HSEsol gives Ag3TeS3 (space group #11) a calculated band-gap energy of 0.00 eV.
PBEsol gives CdCu2SiS4 (space group #121) (remark: without LO-TO splitting) a highest Γ-point phonon frequency of 500 cm^-1.
r2SCAN+rVV10+SOC predicts that a (001)-oriented CuNiZr2 surface (space group #11) (11.9 Å film) has a density of states within about 0.2 eV of the Fermi energy of 0.891 states/eV per atom.
HSE06 predicts that a neutral S vacancy (site 6 of 6) in MgCd4HgS6 (space group Cm) (36-atom cell) has a calculated largest spacing between adjacent energy levels near the Fermi level of 2.171 eV and a calculated E_LUMO − E_HOMO of 2.171 eV.
HSE06 gives Pb7Se4Te3 (space group Immm) a calculated largest spacing between adjacent energy levels near the Fermi level of 0.869 eV and a calculated E_LUMO − E_HOMO of 0.869 eV.
r2SCAN predicts that a vanadium dopant on a molybdenum site (14-fold site) in Mo3Ta2 (space group #139) (1 in 15) has a cell parameter a of 3.193 Å, a cell length c of 16.05 Å, a ⟨d⟩ from the doped site to its 14 NNs of 2.937 Å and a relative variation of the volume per atom of -0.556 %.
LDA predicts that a (11-20)-oriented Ga4BP4Sb surface (space group #160) (7.6 Å film) has an E_vac − E_CBM of 4.52 eV.
r2SCAN predicts that InAlW2O8 (space group #15) has a ΔE_f of -2.29 eV per atom.
PBEsol predicts that B19 PtV has a mean atomic volume of 13.8 Å3/atom. When PtV (P4/mmm) is measured, the volume is 14.08 Å³/atom (diffraction).
PBEsol gives a (010)-oriented RhIrLa2Mg4 surface (space group #38) (10.4 Å film) a surface energy of 1.02 J/m2.
r2SCAN gives W substituting for Cr in La2CrAl3 (space group P63/mmc) (1 in 6) an energy of substitution of 0.70 eV.
r2SCAN predicts that the (110) surface of WN (space group Pm-3m) (12.5 Å film) has a work function Φ of 3.64 eV. In the lab, WN (phase not stated) shows a work function of 5 eV.